LiNb5O8(011) surface in #14 | r²SCAN | surface energy γ 0.54 J m⁻²
KNaSe2O7 in #2 | r²SCAN | clamped-ion permittivity ε_∞ computed with the r2SCAN functional 2.54
Hf3C2O in C2/m, interstitial He | r²SCAN | change in total magnetic moment of the cell on adding one He atom 0.00 μB
NdPt2B in #180 | r²SCAN | formation enthalpy -1.03 eV atom⁻¹
OsSb in #194 | r²SCAN | formation enthalpy 0.31 eV atom⁻¹
Ru5Ir3 in Pmm2 | r²SCAN | cell volume per atom 13.8 Å^3/atom
Sm3InN in #221 | r²SCAN | cell volume per atom 24.1 Å^3/atom [expt.: volume 23.64 Å³/atom (diffraction)]
delafossite CuInO2 in R-3m | r²SCAN | formation enthalpy -1.33 eV atom⁻¹